| Crystal | Symmetry | Case | Theory | Remark | Result | observed |
|---|---|---|---|---|---|---|
| Au5Nb | No. 65 | under uniaxial strain of -0.8% in the [001] direction | DFT-PBEsol | - | computed Eg 0.00 eV | - |
| In5As4Sb | I-4 | - | DFT-r2SCAN | - | E_f -0.35 eV/atom | - |
| LaLu3O6 | Pmn21 | -1% biaxial strain in the (100) plane | r2SCANh | - | computed minimum direct energy gap 3.804 eV | - |
| In6P3AsSb2 | No. 156 | - | PET-OMAD-S (machine-learned potential) | - | stiffness matrix element C44 20.63 GPa; VRH Poisson's ratio 0.311; theoretical Vickers hardness (Hv, empirical model) 3.412 GPa; polycrystalline P-wave velocity 3.948 km/s; transverse elastic wave velocity in the polycrystal 2.066 km/s; Debye temperature ΘD from the average sound velocity 224.6 K | - |
| Zn2LiRu | No. 123 | - | DFT-PBEsol | - | frequency of the lowest Γ-point optical mode (negative values denote imaginary frequencies) 110.4 cm⁻¹; ρab (phonon-limited, 300 K) 6.231 micro-ohm cm; ρph(300 K) along c 10.72 micro-ohm cm; electron-phonon coupling strength λ 0.215; electronic mean free path at T = 300 K 15.00 nm | - |
| BiPb6Ca3Sb2 | No. 12 | - | DFT (LDA) | - | computed Eg 0.00 eV | - |
| SrBa2Sb2 | No. 164 | - | DFT-PBEsol | - | E_f -1.01 eV/atom | - |
| Ca5B3O9F | No. 8 | - | DFT-HSE06 | - | computed Eg 6.05 eV | - |
| ordered Si0.4375Ge0.5625 | No. 156 | under uniaxial strain of +2.4% in the [0001] direction | GFN1-xTB (tight binding) | doubtful: the gap is so narrow that the bands may be crossed or inverted | computed minimum direct energy gap 0.267 eV | - |
| Al3Co2Ag | No. 123 | - | DFT-HSE06 | - | stiffness matrix element C33 166.2 GPa; stiffness matrix element C44 77.42 GPa; VRH Poisson's ratio 0.260; polycrystalline P-wave velocity 6.216 km/s; transverse elastic wave velocity in the polycrystal 3.542 km/s; Debye temperature ΘD from the average sound velocity 499.3 K | - |
| rock-salt SrSe | Fm-3m | -3.6% biaxial strain in the (001) plane | PET-MAD-S 1.6 (machine-learned potential) | - | V/N 28.9 Å^3/atom | unstrained SrSe (Fm-3m): volume 30.23 Å³/atom (diffraction) |
| SnFeMn2 | No. 216 | - | HSE03 | - | density of states within about 0.2 eV of the Fermi energy 0.523 states/eV per atom; electron spin polarization in an energy window around EF -67.29 %; largest atomic spin magnetic moment 4.266 Bohr magnetons | - |
| PdNb4 | No. 69 | - | PBEsol+DMFT | - | largest long-lived d-shell local moment in the paramagnetic state 0.124 Bohr magnetons; instantaneous d-shell moment (maximum over sites) 1.745 Bohr magnetons; QP mass enhancement 1.110 | - |
| HfSiO4 (hafnium silicate) | No. 141 | +3% equibiaxial strain in (001), other strain components zero | MACE-MPA-0+D3(BJ) (machine-learned potential) | - | strain energy 26.35 meV per atom; average in-plane normal stress (+ tensile, − compressive) 11.56 GPa | - |
| SnPbTi2O6 | I4mm | - | r2SCAN+rVV10 | doubtful | CBM effective mass 1.04 mₑ | - |
| Ba2LaRuO6 | R-3 | +2% uniaxial strain along [0001], other dimensions held | B1WC | not the ground state | computed Eg 1.90 eV | - |